Calculated properties

At the PET-OMat-S (machine-learned potential) level, InNbO4 (Pnc2) (-2.4% biaxial strain in the (001) plane) shows an atomic volume of 12.5 Å³ per atom. When unstrained InNbO4 (P2/c) is measured, the volume is 11.96 Å³/atom (diffraction).

According to GGA-PBEsol, tetragonal Au4Mn (I4/m) has an atomic volume of 16.4 Å³ per atom.

According to r²SCAN, tetragonal Sr2SeH2 (I4/mmm) has an atomic volume of 20.3 Å³ per atom.

According to GGA-PBEsol, tetragonal Al3CuAs2Se2 (P-4m2) has an atomic volume of 22.1 Å³ per atom.

At the PET-OMAD-S (machine-learned potential) level, SrO2 (C2/c) (at 2.5 GPa) shows an atomic volume of 14.2 Å³ per atom. Measurements on SrO2 (I4/mmm) at ambient pressure find a volume of 13.76 Å³/atom (diffraction).

At the BEEF-vdW level, hexagonal ScRbO2 (P63/mmc) (at 3 GPa) shows an atomic volume of 14.8 Å³ per atom. When ScRbO2 (P63/mmc) at ambient pressure is measured, the volume is 14.63 Å³/atom (diffraction).

At the r2SCAN+SOC level, orthorhombic BiLiRb2 (Cmcm) (-1% biaxial strain in the (001) plane) shows an atomic volume of 41.1 Å³ per atom.

According to r²SCAN, hexagonal AuMo2C (P63/mmc) has an atomic volume of 14.0 Å³ per atom.